DFT results

compound & space group & system & theory & remark & result & measured \\
\hline
Pt$_{4}$NiCd & No. 123 & - & HSEsol & - & electronic DOS in a window of about ±0.2 eV centered on the Fermi energy 0.375 states/eV per atom; maximum site-projected spin moment 1.276 μ_B & - \\
Pb$_{2}$CrReO$_{6}$ & No. 225 & - & PBEsol & doubtful & cell volume per atom 11.9 Å^3/atom & - \\
BaInAlF$_{6}$ & No. 149 & - & PBEsol & - & formation energy -3.12 eV/atom & - \\
La$_{2}$S$_{2}$HF & No. 187 & - & PET-MAD-S 1.6+D3(BJ) (machine-learned potential) & - & formation energy -2.71 eV/atom & - \\
C$_{22}$H$_{12}$Se$_{4}$ & No. 2 & - & r²SCAN+rVV10+SOC & - & cell volume per atom 11.4 Å^3/atom & - \\
stibnite antimony(III) sulfide & - & shear strain of +2.25% between the [001] and [010] directions & TM & - & m$_{e}$* 0.40 m_e & - \\
Hf3TiRh4As4 & Pm & - & PET-OMat-S (machine-learned potential) & - & formation energy -0.92 eV/atom & - \\
CaCePd2As2 & Pmma & - & r2SCAN & doubtful: it includes the strain energy of another functional's geometry & formation energy -1.20 eV/atom & - \\
PbGe9 & I-4m2 & +1% biaxial strain in the (100) plane & r2SCAN & - & electronic DOS in a window of about ±0.2 eV centered on the Fermi energy 0.055 states/eV per atom; E$_{strained}$ − E$_{unstrained}$ 1.702 meV per atom; average in-plane stress (σ$_{xx}$ + σ$_{yy}$)/2 (tensile > 0) 1.232 GPa & - \\
Cs$_{2}$ZnClI$_{3}$ & No. 71 & - & rSCAN & - & m$_{e}$* 0.49 m_e & - \\
Li$_{2}$Ba$_{2}$BiSb & No. 74 & +2% equibiaxial strain in (001) & HSE06 & - & calculated min. direct gap 0.847 eV; E$_{strained}$ − E$_{unstrained}$ 4.314 meV per atom; average in-plane stress (σ$_{xx}$ + σ$_{yy}$)/2 (tensile > 0) 1.127 GPa & - \\
Zr$_{4}$TaC$_{4}$ & No. 87 & - & r2SCAN & - & formation energy -0.92 eV/atom & - \\
ScSb3Se4Te2 & - & sheet & LDA & - & m$_{e}$* 0.18 m_e & - \\
B4P3As & P3m1 & - & GFN1-xTB (tight binding) & - & speed of sound (shear waves, polycrystal) 6.170 km/s; Debye characteristic temperature from elastic data 877.0 K & - \\
gadolinium(III) oxide (Gd$_{2}$O$_{3}$) & No. 194 & - & PBEsol & - & G$_{H}$ 53.13 GPa; polycrystalline Young's modulus (Hill) 141.0 GPa; c$_{11}$ 229.8 GPa; c$_{12}$ 139.4 GPa; c$_{13}$ 82.80 GPa; c$_{33}$ 181.3 GPa & Gd2O3 (monoclinic, C2/m): shear modulus 58 GPa (polycrystal, 293 K, zero porosity, read from graph); Gd2O3 (phase not stated): Young's modulus 124 GPa (ceramic, containing about 2% Tb, sintered at 1500 C) \\
Ba$_{3}$SiS$_{4}$O & No. 160 & at a pressure of 1 GPa & PBEsol+SOC & - & calculated bandgap energy 2.75 eV & - \\
Ta$_{3}$C$_{2}$ & No. 63 & - & AM05 & - & electronic DOS in a window of about ±0.2 eV centered on the Fermi energy 0.386 states/eV per atom & - \\
InSiO$_{3}$ & No. 162 & with the lattice vectors of InGeO$_{3}$ & DD-r²SCANH & - & calculated bandgap energy 3.45 eV & - \\
Eu$_{3}$SnZnTe$_{5}$ & No. 160 & +1.5% equibiaxial strain in (0001) & PBEsol & - & cell volume per atom 30.9 Å^3/atom & - \\
AuPd$_{3}$ & No. 65 & at a pressure of 3 GPa & r2SCAN & - & cell parameter a 5.569 angstrom; unit-cell edge length b 7.908 angstrom; c 2.782 angstrom; D$_{calc}$ 13.99 g cm⁻³; average nearest-neighbor distance 2.782 angstrom; smallest first-neighbour distance of gold 2.782 angstrom & - \\
InBi$_{2}$Te$_{4}$ & No. 160 & R3m ordering, 30% unlike pairs & rev-vdW-DF2 & - & formation energy -0.22 eV/atom & - \\
MgPd$_{5}$AlGa & No. 107 & - & SCAN & doubtful: it includes the strain energy of another functional's geometry & formation energy -0.76 eV/atom & - \\
selenious anhydride (SeO$_{2}$) & No. 26 & +2% equibiaxial strain in (010) & HSE06+D3 & - & (010) out-of-plane strain -1.088 % & - \\
CuTlS$_{2}$ & No. 115 & - & PET-OMat-S (machine-learned potential) & - & formation energy -0.23 eV/atom & CuTlS2 (I-42d): formation enthalpy -93.59 kJ/mol (298 K, EMF with Cu4RbCl3I2 solid electrolyte) \\
SrLaLiSTe$_{2}$ & No. 63 & - & r2SCAN & - & D$_{calc}$ 4.864 g cm⁻³; average nearest-neighbor distance 2.792 angstrom; cell parameter a 4.479 angstrom; unit-cell edge length b 14.45 angstrom; c 10.99 angstrom; ⟨d$_{NN}$⟩ (Li site, 4-fold coordination) 2.663 angstrom & - \\
Ca$_{2}$Hf$_{7}$O$_{16}$ & No. 148 & - & SevenNet-0 (machine-learned potential) & - & formation energy -3.53 eV/atom & - \\
CTe$_{14}$ & No. 166 & - & r²SCAN+D3(BJ) & - & calculated bandgap energy 0.92 eV & - \\
BeMg3TeS3 & Amm2 & - & BEEF-vdW & - & m$_{e}$* 0.31 m_e & - \\
NiTi & P31m & at 8 GPa & LDA & - & electronic DOS in a window of about ±0.4 eV centered on the Fermi energy 1.114 states/eV per atom; maximum site-projected spin moment 0.001 μ_B & - \\
TaTiV$_{2}$Pd$_{12}$ & No. 139 & - & PBEsol+DMFT & - & maximum long-time d-shell magnetic moment in the paramagnetic phase 2.254 μ_B; largest equal-time local magnetic moment of any d shell 2.703 μ_B & - \\
PbCdSe$_{2}$ & No. 156 & at a pressure of 4 GPa & PBEsol & - & m$_{e}$* 0.69 m_e & - \\
HfPtS$_{4}$ & No. 109 & - & r²SCAN-L & - & electronic DOS in a window of about ±0.4 eV centered on the Fermi energy 0.393 states/eV per atom & - \\